Calculations on Pd2HgSb2 in Pmmn (no spin) with r2SCAN+rVV10 yield a heat of formation of -0.32 eV atom⁻¹.

With r2SCAN, we obtain for BeRu$_2$Sc in Fm$\bar{3}$m, no. 225 an average volume per atom of 13.5 Å3/atom.

With r2SCAN+U, we obtain for MnKNO$_4$ in R$\bar{3}$, no. 148 an average volume per atom of 13.0 Å3/atom.

Calculations on C$_5$H$_2$NBrCl$_4$ in P1, no. 1 with r2SCAN+D4 yield an average volume per atom of 18.6 Å3/atom.

With r2SCAN, we obtain for trigonal potassium hexafluorogermanate an average volume per atom of 14.0 Å3/atom. As measured, it has a volume of 14.13 Å³/atom (diffraction).

Calculations on PtCuTe$_2$Cl in P3m1, no. 156 with r2SCAN+rVV10 yield a net spin moment of 0.00 μ_B/atom.

With r2SCAN, we obtain for Al$_2$Ni$_2$Er$_3$Si$_2$ in Amm2, no. 38 an average volume per atom of 17.6 Å3/atom.

With r2SCAN, we obtain for Au$_6$La$_2$Sb$_3$ in C2/m, no. 12 (spin-restricted) an average volume per atom of 24.6 Å3/atom.